Formula	Space group	Case	Functional	Remark	Computed bandgap energy [eV]	measured
hexagonal vanadium molybdenum selenide (VMoSe$_4$)	#187	-	HSE12s	-	0.00	-
orthorhombic Rh$_3$Pd$_3$Zn$_3$In$_2$Ga	#35	-	HSEsol	-	0.00	-
PdPtF6	R-3	-0.5% uniaxial strain along [0001]	HSE	doubtful: it relaxed to a cell whose proportions differ from the given one's by over 8%	0.00	-
tetragonal scandium aluminum phosphide (ScAl$_4$P$_5$)	#82	-	HSE	-	2.48	-
ZrInZn2	P4/mmm	-	r²SCAN-L	-	0.00	-
triclinic NiSe$_6$I$_2$	#2	-	DFT-LDA	doubtful: the gap is so narrow that the bands may be crossed or inverted	0.13	-
Ni2SnSb	P-6m2	-1.2% biaxial strain in the (0001) plane	PBEsol+DMFT	-	0.00	-
rhombohedral NaSbN$_2$	#166	-	GLLB-SC	-	3.29	-
ScInSe2	P63/mmc	-	evGW@r²SCAN	-	0.62	-
SnSi2	P3m1	+3.6% biaxial strain in the (0001) plane, other dimensions held	HSE	-	0.38	-
hexagonal Ti-Ru-Ni-Al compound Ti$_2$RuNiAl$_2$	#187	-	HISS	-	0.00	-
tetragonal ordered LiIn$_{0.5}$Al$_{0.5}$Se$_2$	#82	-	HISS	-	3.60	-
scheelite-type lutetium vanadate	#88	pressurized to 5 GPa	r²SCAN	-	2.95	LuVO4 (I41/amd) at ambient pressure: band gap = 3.8 eV (single crystal)
Ti2GeO	R3m	-	HSE12	-	0.00	-
rhombohedral ordered Ga$_{0.25}$Al$_{0.75}$N	#166	-	TM	-	3.34	Ga0.25Al0.75N (alloy, wurtzite, P63mc): band gap = 5.25 eV (film, 300 K, deep-UV photoluminescence)
tetragonal ordered Cs$_{0.5}$Na$_{0.5}$MgAs$_{0.75}$P$_{0.25}$	#107	-	HSE12s	-	1.44	-
orthorhombic molybdenum chromium boride (MoCrB$_2$)	#38	-	PBEsol+DMFT	-	0.00	-
wurtzite MgSe	P63mc	+3.6% biaxial strain in the (11-20) plane, other dimensions held	DD-r²SCANH	-	4.10	unstrained MgSe (zinc blende, F-43m): band gap = 4.05 eV (300 K)
rock-salt barium monoxide	-	pressurized to 2 GPa	HSEsol	-	3.14	BaO (Fm-3m) at ambient pressure: band gap = 4.2 eV (single crystal)
trigonal Ti$_4$CN$_3$	#164	-	HISS	-	0.00	-
MoNb2CN2	I4/mmm	-	HSE	-	0.00	-
monoclinic yttrium silver selenide (YAgSe$_2$)	#5	constrained to the YAgS$_2$ lattice	HSE	-	1.40	-
tetragonal SrAgSCl	#129	+2.4% uniaxial deformation along [001]	PBE0	-	2.87	-
SrCaI3Br	C2/m	-	M05	-	5.88	-
Mg3NBi	Pm-3m	at 5 GPa	HSE	-	1.44	-
orthorhombic yttrium nickel boride (YNiB$_2$)	#38	constrained to the YNiC$_2$ lattice	DFT-LDA	-	0.00	-
tetragonal K$_2$CdGeO$_4$	#82	-	DD-r²SCANH	-	5.78	-
rhombohedral Mg-Cu-Bi compound Mg$_2$Cu$_3$Bi	#166	-	LDA (VWN)	-	0.00	-
K₂Li₄LaAcAs₄	C2/m	-	HSE	-	1.50	-
tetragonal La-Rh-Ga compound LaRhGa$_5$	#123	-	HSE	-	0.00	-
monoclinic ordered SnS$_{0.2}$Se$_{0.8}$	#12	constrained to the Pb$_5$SSe$_4$ lattice	DFT-LDA	-	0.00	-
KRbIn₂As₂O	Cm, no. 8	+0.75% shear strain between [010] and [100]	HSE	-	1.46	-